Sr2AlNbO6 [P4/mmm] by PBE -> calculated smallest direct gap 1.086 eV
Li2CdZnF6 [R3], -1.5% (11-20) biaxial strain by PBEsol -> calculated smallest direct gap 3.838 eV
Li2GeTeO6 [R3], +2% (0001) biaxial strain by PBE -> calculated smallest direct gap 1.711 eV [experiment: unstrained Li2GeTeO6 (R3): band gap 4.65 eV (powder, diffuse reflectance)]
cesium triiodogermanate [Pm-3m], in the CsSnI3 lattice by GW (G₀W₀@PBE) -> calculated smallest direct gap 1.334 eV [experiment: unstrained CsGeI3 (R3m): band gap 1.6 eV]
trigermanium tetranitride [I-43d] by PBE0 -> calculated smallest direct gap 3.724 eV
HfSSe [P3m1], +1.5% uniaxial strain along [1-100], other dimensions held by GW (G₀W₀@PBE) -> calculated smallest direct gap 2.420 eV
SnGeS2Se2, sheet by HSEsol -> calculated smallest direct gap 1.014 eV
Mg5Cd3S8 [P-4], +1% uniaxial strain along [100] by HSE06@PBE -> calculated smallest direct gap 3.459 eV
MgZnO2 [P3m1] by PBE -> calculated smallest direct gap 1.730 eV [experiment: MgZnO2 (alloy, P63mc): band gap 4.5 eV (film)]
dimagnesium plumbide [Fm-3m], at 1.5 GPa by GW (G₀W₀@PBE) -> calculated smallest direct gap 0.951 eV
zinc-blende cadmium(II) telluride [F-43m], -1.6% [001] uniaxial strain by PW91 -> calculated smallest direct gap 0.575 eV [experiment: unstrained CdTe (zinc blende, F-43m): band gap 1.47 eV (298 K)]
α-beryllium dichloride [Ibam] by HSE06@PBE -> calculated smallest direct gap 8.047 eV
indium(II) selenide, sheet, +4.8% in-plane biaxial strain by LDA -> calculated smallest direct gap 0.698 eV
LaLuAl2O6 [Pmma], -3.6% biaxial strain in the (010) plane by PBE -> calculated smallest direct gap 4.213 eV
HfZrSn2S8 [Pm], +2% (001) biaxial strain by HSE06+D3(BJ)-ATM -> calculated smallest direct gap 1.961 eV
2H-CuScO2 [P63/mmc] by r2SCAN -> calculated smallest direct gap 2.577 eV [experiment: CuScO2 (3-layer polytype, R-3m): optical gap 3.88 eV (powder, UV-vis absorption spectra)]